Calculated properties

AgRbO$_2$ (Cmcm) by r2SCANh => computed band gap 2.4 eV
PtHfSi (F$\bar{4}$3m) by r²SCAN => mass density 11.92 g/cc, energy relative to the most stable decomposition products 54 meV/atom, cohesive energy (E$_{coh}$) 6.68 eV per atom
SnMnN$_2$ (Pna2$_1$) by r2SCAN+rVV10 => computed band gap 0.2 eV
silver copper sulfide (Cmcm) by r2SCANh => computed band gap 1.0 eV [observed: AgCuS (room-temperature orthorhombic (beta), Cmc21): band gap 0.9 eV (optical diffuse reflectance)]
FeMnO$_3$ (P$\bar{1}$) by a test of r2SCAN+U's magnetic order (no splitting calculated) => HSE06-calculated average altermagnetic (AM) splitting of opposite-spin bands 0.000 eV
Hf$_4$Cs$_2$O$_9$ (R$\bar{3}$m) by GGA-PBE => ΔE$_f$ -3.0 eV per atom
Sn$_2$Nb (P6$_2$22) by r²SCAN => mean atomic volume 21 Å^3/atom [observed: Sn2Nb (Fddd): volume 22.19 Å³/atom (diffraction)]
ZrSiH (Cmcm) by GGA-PBE => mass density 5.37 g/cc, energy relative to the most stable decomposition products 106 meV/atom, cohesive energy (E$_{coh}$) 4.87 eV per atom, electronic density of states at the Fermi level N(E$_F$) 0.39 per eV per atom
strontium zirconium selenide (Pnma) by r2SCAN+D3 => computed band gap 0.4 eV
calcium imide (Pnma) by r²SCAN => computed band gap 2.6 eV
Cu2MnAl Heusler alloy (Fm-3m) by GGA-PBEsol => mass density 6.96 g/cc, electronic density of states at the Fermi level N(E$_F$) 0.33 per eV per atom [observed: density 6.55 g/cm³ (bcc, 298 K)]
PbLa3Te3 (C2) by HSE => computed band gap 0.2 eV
CaCdZnN2 (P3m1) by r²SCAN => magnetic moment 0.0 μB per atom
LiW2BO8 (Pc) by r²SCAN => magnetic moment 0.0 μB per atom
thorium(IV) nitride (R$\bar{3}$m) by GGA-PBEsol => ΔE$_f$ -1.7 eV per atom [observed: formation enthalpy -1300 kJ/mol (298 K)]
double perovskite FeCa$_2$SbO$_6$ by a test of r2SCAN+U's magnetic order (no splitting calculated) => HSE06-calculated average altermagnetic (AM) splitting of opposite-spin bands 0.000 eV
Ac$_3$Pm$_2$AsS$_3$ (P3m1) by r2SCAN+rVV10 (remark: 4f moments left out; the magnetic order is undecided) => magnetic moment 0.2 μB per atom
Be$_2$LiH$_5$ (Pmc2$_1$) by GGA-PBE => computed band gap 4.2 eV
OsO$_2$F (C2) by r2SCAN+rVV10 => energy relative to the most stable decomposition products 13 meV/atom
Li$_7$Si$_2$O$_{10}$As (P2$_1$) by r²SCAN => ΔE$_f$ -2.5 eV per atom
PdMg$_3$Y$_2$Sb$_4$ (P$\bar{3}$m1) by r2SCAN+rVV10 => ΔE$_f$ -0.8 eV per atom
IrAu4Zn5 (P4/mmm) by r²SCAN => bulk modulus K 148 GPa
FeCoCsO$_4$ (C2) by r2SCAN+U => ΔE$_f$ -1.4 eV per atom
CuFeO$_3$H$_2$F (Cc) by HSE => computed smallest direct band-gap energy E$_g$,dir 3.64 eV